crystal  space group  system  theory  remark  result  experiment
C5H5Br2N  Pca21  at 6 GPa  r2SCAN+rVV10  -  computed lowest direct bandgap 2.179 eV  -
TaNb2C2  C2/c  -  r2SCAN+D3(BJ)-ATM  -  ΔHf -0.7 eV atom⁻¹  -
h-GaTe  -  at 6 GPa  LDA  -  average DOS within approximately ±0.2 eV of the Fermi level 0.035 states/eV per atom  -
WPd4  R-3m  -  r2SCAN+SOC  -  volume 15 Å³ per atom  -
AuZr3  P4/mmm  -  r2SCAN  -  volume 22 Å³ per atom  AuZr3 (Pm-3n): volume 20.64 Å³/atom (diffraction)
AuW4GeC2  P-6m2  -  rMS-RPBEl  -  ΔHf 0.2 eV atom⁻¹  -
Cu2SrSe4  I41/a  -  HSE06  doubtful: it includes the strain energy of another functional's geometry  ΔHf -0.6 eV atom⁻¹  -
PbZn8  I4/mmm  -  HSE06  -  computed bandgap 0.0 eV  -